Simulation summary

D03 Fe3Ga by DFT-PBEsol -> atomic volume 11.6 Å³/atom; vs experimental value: Fe3Ga (Pm-3m): volume 12.67 Å³/atom (diffraction)
lutetium telluride LuTe (P63/mmc) by DFT-PBE -> atomic volume 27.9 Å³/atom; vs experimental value: LuTe (Fm-3m): volume 26.48 Å³/atom (diffraction)
rock-salt PbTe (Fm-3m) by DFT-PBE -> atomic volume 35.4 Å³/atom; vs experimental value: volume 33.61 Å³/atom (298 K, diffraction)
Ni2CuAg3 (Amm2) by MACE-MPA-0 (machine-learned potential) -> atomic volume 14.7 Å³/atom
VSbO5 (Pm) by DFT-PBEsol -> atomic volume 12.7 Å³/atom
cobalt palladium nitride Co5Pd3N2 (I4/mmm) by DFT-PBE -> atomic volume 11.5 Å³/atom
ordered Ge1.5Si1.5N4 (Pm) by DFT-PBE -> atomic volume 11.6 Å³/atom
lithium lead oxide Li2PbO3 (C2/c) by DFT-PBE -> atomic volume 11.1 Å³/atom
TiMoGe2Si2 (C2) by DFT (r2SCAN) -> atomic volume 14.6 Å³/atom
cobalt nickel silicide CoNiSi4 (P4/mmm) by MACE-MPA-0 (machine-learned potential) -> atomic volume 13.1 Å³/atom
ordered Ta0.5Nb0.5Al3 (C2/m) by DFT-PBEsol -> atomic volume 15.6 Å³/atom
In2Ga4P3As3 (P1) by DFT (r2SCAN) -> atomic volume 23.2 Å³/atom
cesium strontium antimonide Cs5Sr2Sb3 (I4/mmm) by AM05 -> atomic volume 48.0 Å³/atom
ordered Hf0.5Zr0.5O2 (Pc) by PET-OMat-S (machine-learned potential) -> atomic volume 11.9 Å³/atom
Li9Bi2Sb (Immm) by BLYP -> atomic volume 19.3 Å³/atom
niobium tungsten chromium nitride NbWCr2N2 (P4/nmm) by MACE-MPA-0 (machine-learned potential) -> atomic volume 11.0 Å³/atom